Simulation summary

When hcp Zn (space group P6₃/mmc) is calculated with MACE-MPA-0 (machine-learned potential), the V/N is 15 Å³ per atom. In experiments on it, the volume is 15.21 Å³/atom (diffraction).
When a neutral S-on-Se antisite in Cd3SSeTe (space group Imm2) (30-atom cell) is calculated with HSE06@PBE (remark: doubtful), the computed largest energy gap near the Fermi level is 1.220 eV.